In8TeSeS6 (space group Cm), -1.5% biaxial strain in the (010) plane by DFT (PBE) => atomic volume 27.1 Å³ per atom
GeSb₂Te₄, nanosheet by PBE0@PBE => calculated minimum direct band gap 1.366 eV
tetragonal ordered Zr₀.₅Ti₀.₅CoP (space group P4̄m2, no. 115) by DFT (r2SCAN) => atomic volume 14.3 Å³ per atom
rock-salt TiN (space group Fm-3m) by DFT-LDA => bulk modulus B 326 GPa [expt.: bulk modulus = 282 GPa (powder, radial X-ray diffraction in a diamond-anvil cell at 54.7 degrees)]
Ta2SiGe (space group Pmm2) by DFT (PBE) (remark: without LO-TO splitting) => highest Γ-point phonon frequency 360 1/cm
gamma-GaSe (space group R3m), -3% biaxial strain in the (0001) plane by PBE+D3(BJ) => atomic volume 23.4 Å³ per atom [expt.: unstrained GaSe (P63/mmc): volume = 24.24 Å³/atom (diffraction)]
Hf2ZrMoN4 (space group P4mm) by PET-OMat-S (machine-learned potential) => lowest optical-branch frequency at the BZ center (negative for an imaginary mode) 48.43 1/cm
YGa2N3 (space group P3m1), on the lattice of InGa2N3 by HSE06@PBE => calculated electronic band gap 2.44 eV